Simulation summary

ordered Mg0.5Cd0.5PtO3 in R3, no. 146; MACE-MPA-0+D3(BJ) (machine-learned potential) (remark: without LO-TO splitting); top zone-centre optical mode: 585 cm-1
Ta-Rh-Co-Zn compound TaRhCoZn in I-4m2, no. 119; HSE06 hybrid DFT; ΔHf: -0.35 eV per atom
FeCdSn2SbAs3 in Cm, no. 8; DFT (PBEsol) (remark: not the ground state); density of states within about 0.2 eV of the Fermi energy: 0.643 states/eV per atom; spin polarization around the Fermi energy: -38.66 %; highest spin moment of any atom: 2.249 μB
KBeAs (potassium beryllium arsenide) in P-6m2, no. 187; HLE16; mean electronic dielectric constant ε∞: 5.547; n∞ (orientational average): 2.355
α-quartz SiO2, (0001) biaxial strain, ε = +2%; r2SCAN meta-GGA (remark: without LO-TO splitting); top zone-centre optical mode: 1167 cm-1 [measured: unstrained SiO2 (P3221): highest zone-centre phonon = 1157 cm⁻¹ (1.5 K, infrared reflectivity fit)]
Mg2CuGaSe4 (magnesium copper gallium selenide) in I-42m, no. 121, uniaxially strained by +1.6% along [110]; r2SCAN meta-GGA; theoretical energy band gap: 1.39 eV
In3NAs2 in P3m1, no. 156; DFT-LDA; average volume per atom: 23.2 Å^3/atom
Ba2InRh3O8 (barium indium rhodium oxide) in R3m, no. 160; SevenNet-l3i5 (machine-learned potential); average volume per atom: 15.7 Å^3/atom
Zn-Y-Pd compound ZnYPd2 in P4/mmm, no. 123; PET-OMat-S (machine-learned potential); lowest zone-center optical phonon frequency (negative if imaginary): 97.92 cm-1
Mg2CdZn3O6 (magnesium cadmium zinc oxide) in P3m1, no. 156, (10-10) biaxial strain, ε = -1.6%; DFT (PBEsol) (remark: without LO-TO splitting); top zone-centre optical mode: 618 cm-1
Ba-Pt-Al compound BaPtAl2 in R3m, no. 160; DFT (PBEsol); lowest zone-center optical phonon frequency (negative if imaginary): 62.57 cm-1; phonon-limited basal-plane resistivity at 300 K: 44.98 μΩ cm; ρph(300 K) along c: 121.5 μΩ cm; electron-phonon coupling strength λ: 0.861; electron mean free path λ (300 K): 4.324 nm
LiYS2 (lithium yttrium sulfide) in R-3m, no. 166; PBE0-1/3; theoretical energy band gap: 4.19 eV
ScYAl2N4 (scandium yttrium aluminum nitride) in P2/m, no. 10; MACE-MPA-0+D3(BJ) (machine-learned potential); Hill-averaged shear modulus GH: 133.4 GPa; VRH-averaged elastic modulus E: 333.6 GPa; Poisson's ratio (Hill): 0.250; aggregate compressional wave velocity VP: 9.106 km/s; transverse sound velocity vt of the polycrystalline aggregate: 5.257 km/s; elastic-constant Debye temperature TD: 793.9 K
GaNbO4 (gallium niobium oxide) in P21212, no. 18, in the AlNbO4 lattice; DFT (PBEsol); theoretical smallest direct gap: 2.315 eV
La4Y4BiSb3 in I4mm; DFT (PBEsol); ΔHf: -0.86 eV per atom
LaBiO2S in P21/m, no. 11; r2SCAN+D4; ΔHf: -2.28 eV per atom